DFT results

PdSi$_2$ (C2/m) was studied in r2SCAN, where its cell length a equals 8.059 angstrom, its b-axis length equals 3.775 angstrom, its unit-cell edge length c equals 7.246 angstrom, its crystal density equals 5.768 g/cm³, its ⟨d$_{NN}$⟩ equals 2.431 angstrom and its lattice angle β of the conventional cell equals 121.9 degrees.

Within PBEsol, Sn$_4$Au$_3$Co (P$\bar{3}$m1) is found to have a cell volume per atom of 20.6 Å3/atom.

Cd$_3$Ni$_2$Zr (P6/mmm) was studied in vdW-DF2, where its density of states N(E) averaged over approximately E$_F$ ± 0.2 eV equals 0.857 states/eV per atom.

Within r2SCAN, Ag$_{10}$AuPt (Cm) (+0.8% [010] uniaxial strain) is found to have a density of states N(E) averaged over approximately E$_F$ ± 0.4 eV of 0.276 states/eV per atom, a strain energy per atom of 0.460 meV/atom and a uniaxial normal stress (compression negative) of 1.095 GPa.

Within PBEsol, Au$_3$AgPd$_{20}$ (I4/mmm) (+2.4% [110] uniaxial strain) is found to have a cell volume per atom of 15.0 Å3/atom.

FeLaSi (P4/nmm) ((100) biaxial strain, ε = -3%) was studied in PBEsol, where its calculated E$_{gap}$ equals 0.00 eV.

Within r2SCAN, MnP-type PdSi (Pnma) is found to have a cell length a of 5.570 angstrom, a b-axis length of 3.462 angstrom, a unit-cell edge length c of 6.125 angstrom, a crystal density of 7.565 g/cm³, a ⟨d$_{NN}$⟩ of 2.435 angstrom and a minimum nearest-neighbour distance for Pd of 2.435 angstrom. Experimentally, PdSi (Pnma) has a = 5.599, b = 3.381, c = 6.133 Å (diffraction, on the paper's own axes) and a density of 7.69 g/cm³.

Bi$_4$Se$_3$Te$_3$ (R3m) (+2.4% uniaxial deformation along [11$\bar{2}$0], cell otherwise fixed) was studied in BEEF-vdW, where its strain energy per atom equals 3.497 meV/atom and its uniaxial normal stress (compression negative) equals 1.353 GPa.

GeSiO$_4$ (Cc) was studied in AM05 (remark: doubtful: it includes the strain energy of another functional's geometry), where its enthalpy of formation equals -2.19 eV/atom.

Cs2GeClBr3 (Immm) was studied in PBEsol, where its B$_0$ equals 19 GPa.

Within MACE-MPA-0 (machine-learned potential), ScPt2Zn2 (P4/mmm) is found to have a frequency of the lowest Γ-point optical mode (negative values denote imaginary frequencies) of 65.66 cm-1.

Co$_6$W (I4/mmm) was studied in TM, where its spin polarisation near the Fermi level equals -52.90 % and its maximum spin magnetic moment on a single atom equals 1.763 μ_B.